rocksalt aluminum antimonide (space group Fm-3m, no. 225) / revPBE+D3(BJ) / volume: 22.4 Å3/atom [expt.: AlSb (F-43m): volume = 28.86 Å³/atom (diffraction)]
Sn4ZnSe5 (space group I4/mmm) / DFT-HSE06 / calculated minimum direct band gap: 0.921 eV
SnGeSe2, isolated sheet, isotropic in-plane strain of +1% / PBEsol+SOC (remark: doubtful) / VBM depth below vacuum: 4.66 eV
Y2ScAlN4 (space group Cm, no. 8) / DFT-PBEsol / aggregate shear-wave velocity V_S: 4.452 km/s / elastic-constant Debye temperature T_D: 637.5 K